DFT results

crystal, symmetry, case, lab value, functional, mean atomic volume [Å^3/atom]
cubic K₂TaSbO₆, Fm-3m, at 9 GPa, -, GGA-PBE, 12.4
TiReSi, P-62m, +1% uniaxial strain along [0001], -, r²SCAN, 14.3
orthorhombic ordered Sn₂.₂₅Si₀.₇₅O₄, C222, -, -, GGA-PBEsol, 14.3
HfTa2NbC4, Cmmm, -, -, r2SCAN+rVV10, 11.4
51R-carborundum, -, +0.75% uniaxial strain along [0001], "unstrained SiC (51-layer polytype, R3m): volume = 10.34 Å³/atom (diffraction)", Tersoff (force field), 10.1
cubic Mg₃CuO₄, Pm-3m, -, -, PET-OMat-S (machine-learned potential), 9.6
rhombohedral ordered Ge₀.₉Si₀.₁, R3m, -, -, DFT-LDA, 21.9
hexagonal PtPdSi, P-62m, -1% biaxial strain in the (0001) plane, -, r2SCAN+SOC, 14.3
Ge2SiC, Cm, +1.5% uniaxial strain along [001], -, PET-MAD-S 1.6 (machine-learned potential), 16.1
orthorhombic Au₄In₇Sb, Amm2, +3% uniaxial strain along [010], -, GGA-PBEsol, 23.9
rhombohedral PbNi₃SnS₂, R-3m, -, -, RPBE, 18.4
tetragonal Sr₂SbVO₆, P4/mmm, -, -, MACE-MPA-0 (machine-learned potential), 13.2
rhombohedral Zn₂AsI, R-3m, -, -, PET-MAD-S 1.6 (machine-learned potential), 22.3
triclinic ordered AgIn₀.₅Al₀.₅O₂, P-1, P-1 order, -, DFT-LDA, 12.4
monoclinic ordered Hf₀.₇₅Zr₀.₂₅S₂, C2/m, +3% uniaxial strain along [001], -, CHGNet 0.3.0+D3(BJ) (machine-learned potential), 22.3
tetragonal SrAl₂ZrO₆, I-42m, -, -, GGA-PBE, 10.4
muriate of potash, -, -, volume = 31.15 Å³/atom (diffraction), PBE+D3, 32.4
orthorhombic ordered Ge₀.₅Si₀.₅O₂, Imm2, at 2.5 GPa, -, GGA-PBEsol, 17.4
cubic TaRu₃, Pm-3m, -, -, GGA-PBE, 14.8
orthorhombic KLuZr₂O₆, Pmm2, -, -, r²SCAN, 14.6
tetragonal ordered Sr₀.₅Ca₀.₅PbO₃, P4/mmm, -, -, GGA-PBEsol, 15.0
rhombohedral HfTi₄C₂N₃, R3m, -, -, r²SCAN, 10.2
rhombohedral Bi₂Te₂Se, R3m, -1.6% uniaxial strain along [1-100], -, GFN1-xTB (tight binding), 28.7
monoclinic ordered Sn₀.₅Ge₀.₂₅Si₀.₂₅, Pm, -, -, GGA-PBE, 28.7
wurtzite beryllium monosulfide, -, -, -, PET-OMAD-S+D3(BJ) (machine-learned potential), 13.8
rhombohedral bismuth sulphide, R-3m, -1.5% biaxial strain in the (0001) plane, unstrained Bi2S3 (Pnma): volume = 25.35 Å³/atom (diffraction), rev-vdW-DF2, 25.7
rutile cobaltous fluoride, -, -1.2% biaxial strain in the (001) plane, unstrained CoF2 (P42/mnm): volume = 11.69 Å³/atom (diffraction), PET-OMat-S (machine-learned potential), 12.0
FePtNi2, Pmm2, -, -, GGA-PBE, 12.5
trigonal ordered InTe₀.₅Se₀.₂₅S₀.₂₅, P3m1, -, -, optB86b-vdW, 31.8
trigonal MgGeZn₂O₄, P3m1, -, -, GGA-PBE, 13.3
CdS, P-6m2, -, CdS (F-43m): volume = 24.81 Å³/atom (diffraction), PBE+D3(BJ), 20.6
SiSn, R3m, -, -, GGA-PBE, 27.9